Computed values

cubic magnesium zinc sulfide Mg3ZnS4 in Pm-3m, #221, ε_biax = -0.75% in the (001) plane by r²SCAN0 (remark: doubtful: the step to a band edge, which was taken from another method's bands, may not hold here) => theoretical band gap 2.2 eV
monoclinic ruthenium nickel silicide RuNiSi2 in P2_1, #4 by GGA-PBE => theoretical band gap 0.0 eV
trigonal aluminum molybdenum nitride AlMoN2 in P-3m1, #164 by GGA-PBEsol => theoretical band gap 0.0 eV
Ge3N4 in P31c by GGA-PBE => theoretical band gap 2.0 eV
orthorhombic tantalum rhenium molybdenum phosphide TaRe2Mo2P5 in Amm2, #38, at a pressure of 7.5 GPa by GGA-PBE => theoretical band gap 0.0 eV
α-copper indium diselenide, ε_biax = +1.6% in the (100) plane by TASK => theoretical band gap 0.4 eV; vs measured: unstrained CuInSe2 (chalcopyrite, I-42d): band gap 1.02 eV (300 K)
tetragonal Si2GeSn in P-4m2, #115, ε_biax = +1.2% in the (001) plane by GGA-PBE (remark: doubtful: the gap is so narrow that the bands may be crossed or inverted) => theoretical band gap 0.1 eV
C15 LaNi2 in Fd-3m by DFT-LDA => theoretical band gap 0.0 eV; vs measured: LaNi2 (phase not stated): band gap 0 eV (a metal, no gap)
GeSi9 in R3m by GFN1-xTB (tight binding) => theoretical band gap 0.5 eV
rhombohedral CdZn3SSe3 in R3m, #160, -1% axial strain in the [1-100] direction by PBE0@PBE => theoretical band gap 2.8 eV
monoclinic tungsten vanadium oxide WVO4 in P2/m, #10, -0.75% axial strain in the [001] direction by GGA-PBE => theoretical band gap 0.0 eV
rhombohedral Al2O3 (aluminum oxide) in R-3, #148 by GGA-PBEsol => theoretical band gap 5.7 eV; vs measured: Al2O3 (R-3c): band gap 8.8 eV